First-principles data

formula  space group  case  functional  remark  result  experiment
ZrPd2Al  P6_3/mmc, hexagonal  -  MS-B86bl  doubtful: it includes the strain energy of another functional's geometry  formation energy -0.9 eV/atom  -
CsCl-type CoSi  Pm-3m, cubic  AFM, alternating (111) planes  GGA-PBEsol  -  magnetic moment 0.0 μB/atom  -
AuS2Cl  C222_1, orthorhombic  +0.5% strain applied along the [100] axis  r²SCAN  -  electron effective mass 0.56 m_e  -
C16H15  P-1, triclinic  at 2 GPa  DFT-LDA  -  calculated band gap 1.3 eV  -
CaCr2O5  P2_1/m, monoclinic  -  HSE  not the ground state; doubtful  calculated smallest direct gap 1.138 eV  -
Fe3NiSi4  R3  at 2.5 GPa  LAK  -  density of states within about 0.2 eV of the Fermi level 0.332 states/eV per atom; spin polarisation near the Fermi level -53.81 %; largest spin moment on one atom 0.860 μB  -
LaMnNP  P4/nmm, tetragonal  -  MACE-MPA-0 (machine-learned potential)  -  formation energy -1.2 eV/atom  -
Mg3ZnPb2S4Se2  P1, triclinic  (001) in-plane biaxial strain of +1.5%  HSE  -  longest distance from Mg to its first shell of neighbours 2.618 Å; strain normal to the (001) plane -1.790 %  -
theta-Al2Cu  -  (100) in-plane biaxial strain of -1.2%  EAM (force field)  -  volume 15 Å³/atom  unstrained Al2Cu (I4/mcm): volume = 14.96 Å³/atom (diffraction)
tetragonal urea (CH4N2O)  -  -  rVV10  -  hole mass (harmonic mean over directions) 4.758 m_e  -
V6CSe2  C2/m  -  HSE  -  calculated band gap 0.0 eV  -
Mo4Ag  I4/m, tetragonal  -  r²SCAN  -  volume 16 Å³/atom  -
Sr3ZrTiRuO9  Amm2, orthorhombic  -  MACE-MPA-0 (machine-learned potential)  -  volume 13 Å³/atom  -
Fe2Pd5  C2/c  -  GGA-PBEsol  -  calculated band gap 0.0 eV  -
Ru3Pt2Ni  P3m1  -  r²SCAN  -  lattice constant a 2.719 Å; lattice constant c 12.85 Å; density 15.18 g/cm³; mean distance to the nearest neighbour 2.613 Å  -
CsNaMgCdBi2  Pmm2, orthorhombic  -  DFT-LDA  -  volume 34 Å³/atom  -
FeSbO4  C2, monoclinic  -  PET-OMat-S (machine-learned potential)  -  elastic Debye temperature 226.4 K  -
Ti4Rh4As3P  Pm, monoclinic  -  PET-OMat-S (machine-learned potential)  -  formation energy -0.9 eV/atom  -
Mg2PN3  Cmce, orthorhombic  -  PET-OMat-S (machine-learned potential)  -  formation energy -0.8 eV/atom  -
Ag9Cu  P4/m  +3% biaxial strain in the (100) plane  EAM (force field)  -  volume 17 Å³/atom  -
V2Se3  R-3c, rhombohedral  -  GGA-PBEsol  -  density of states within about 0.2 eV of the Fermi level 0.778 states/eV per atom  -
Co3CuNi4  P2/m, monoclinic  -  PBEsol+DMFT  -  largest lasting moment of a d shell in the paramagnet 1.137 μB; largest instantaneous moment of a d shell 1.697 μB; mass enhancement of the quasiparticles 2.636  -
Pb2SnSiSb4  I-4, tetragonal  -  r²SCAN  -  volume 28 Å³/atom  -
TaMo2S3Se3  Cm  -  rev-vdW-DF2  -  lattice constant a 12.61 Å; lattice constant b 3.300 Å; lattice constant c 9.786 Å; density 6.671 g/cm³; mean distance to the nearest neighbour 2.471 Å; β of the conventional cell 120.3 °  -